First-principles data

Within PBEsol, Mo2TiN3 (P-6m2) (remark: without LO-TO splitting) is found to have a highest zone-center phonon of 587 cm⁻¹.
HfTiO4 (I-4m2) (+1.5% biaxial strain in the (001) plane, other dimensions held) was studied in PET-MAD-S 1.6 (machine-learned potential) (remark: without LO-TO splitting), where its highest zone-center phonon equals 632 cm⁻¹.
ScAlO3 (C2/m) was studied in MACE-MPA-0 (machine-learned potential) (remark: without LO-TO splitting), where its highest zone-center phonon equals 742 cm⁻¹.
A sheet of InScSTe2 (+1% biaxial strain in its plane) was studied in LDA (remark: without LO-TO splitting), where its highest zone-center phonon equals 272 cm⁻¹.
Within PBE, rock-salt NaBr (Fm-3m) (at 2 GPa) (remark: without LO-TO splitting) is found to have a highest zone-center phonon of 152 cm⁻¹. Experimentally, NaBr (Fm-3m) has a highest zone-centre phonon of 135 cm⁻¹ (film, far-infrared transmission).
Within PBE, Ca2ZrTiO6 (P4/mmm) (remark: without LO-TO splitting) is found to have a highest zone-center phonon of 792 cm⁻¹.
In2NiSn (Fm-3m) was studied in PET-OMat-S (machine-learned potential) (remark: without LO-TO splitting), where its highest zone-center phonon equals 108 cm⁻¹.
CuInSe2 (P-4m2) (+2% biaxial strain in the (001) plane, other dimensions held) was studied in PBEsol+D3 (remark: without LO-TO splitting), where its highest zone-center phonon equals 205 cm⁻¹. Experimentally, unstrained CuInSe2 (I-42d) has a highest zone-centre phonon of 212 cm⁻¹ (unpolarised far-infrared reflectivity).
tetragonal ZrOS (-1% biaxial strain in the (001) plane) was studied in PBE (remark: without LO-TO splitting), where its highest zone-center phonon equals 564 cm⁻¹.
Mg3Sb2 (P-3m1) was studied in MACE-MPA-0+D3(BJ) (machine-learned potential) (remark: without LO-TO splitting), where its highest zone-center phonon equals 250 cm⁻¹.
Within PBEsol, ordered Ge0.5Si0.5O2 (C2221) (-0.5% biaxial strain in the (010) plane) (remark: without LO-TO splitting) is found to have a highest zone-center phonon of 1088 cm⁻¹.
Within GFN1-xTB (tight binding), BP (P-6m2) (remark: without LO-TO splitting) is found to have a highest zone-center phonon of 922 cm⁻¹. In the lab, BP (zinc blende, F-43m) shows a highest zone-centre phonon of 794 cm⁻¹ (300 K, Raman scattering).
ordered Ga0.5Al0.5N (P3m1) (-0.5% biaxial strain in the (0001) plane) was studied in PBEsol (remark: without LO-TO splitting), where its highest zone-center phonon equals 704 cm⁻¹.
Within CHGNet 0.3.0+D3(BJ) (machine-learned potential), LiInPCl (R3m) (at 8 GPa) (remark: without LO-TO splitting) is found to have a highest zone-center phonon of 341 cm⁻¹.
hcp Ir (P63/mmc) was studied in PET-MAD-S 1.6 (machine-learned potential) (remark: without LO-TO splitting), where its highest zone-center phonon equals 202 cm⁻¹.
Within EAM (force field), Fe2PtNi (Pmmm) (remark: without LO-TO splitting) is found to have a highest zone-center phonon of 280 cm⁻¹.
TiS2 (P-3m1) (+0.5% biaxial strain in the (0001) plane) was studied in PBE+D3(BJ) (remark: without LO-TO splitting), where its highest zone-center phonon equals 379 cm⁻¹.
Within PET-OMAD-S (machine-learned potential), CaC2-type LuC2 (I4/mmm) (remark: without LO-TO splitting) is found to have a highest zone-center phonon of 1569 cm⁻¹.
Within PBE, ZrN (P63/mmc) (-3% uniaxial strain along [1-100]) (remark: without LO-TO splitting) is found to have a highest zone-center phonon of 621 cm⁻¹.
Within PET-OMat-S (machine-learned potential), NbCr3C4 (Pmmm) (remark: without LO-TO splitting) is found to have a highest zone-center phonon of 708 cm⁻¹.
Within PET-OMAD-S (machine-learned potential), Hf4Ti2CN5 (P-3m1) (remark: without LO-TO splitting) is found to have a highest zone-center phonon of 705 cm⁻¹.
LiLuO2 (R-3m) was studied in PBEsol (remark: without LO-TO splitting), where its highest zone-center phonon equals 510 cm⁻¹.
Within PBEsol, B20 RuSi (+3% biaxial strain in the (001) plane) (remark: without LO-TO splitting) is found to have a highest zone-center phonon of 440 cm⁻¹.
Ca4BiAs (I4mm) (at 1 GPa) was studied in PET-OMAD-S (machine-learned potential) (remark: without LO-TO splitting), where its highest zone-center phonon equals 233 cm⁻¹.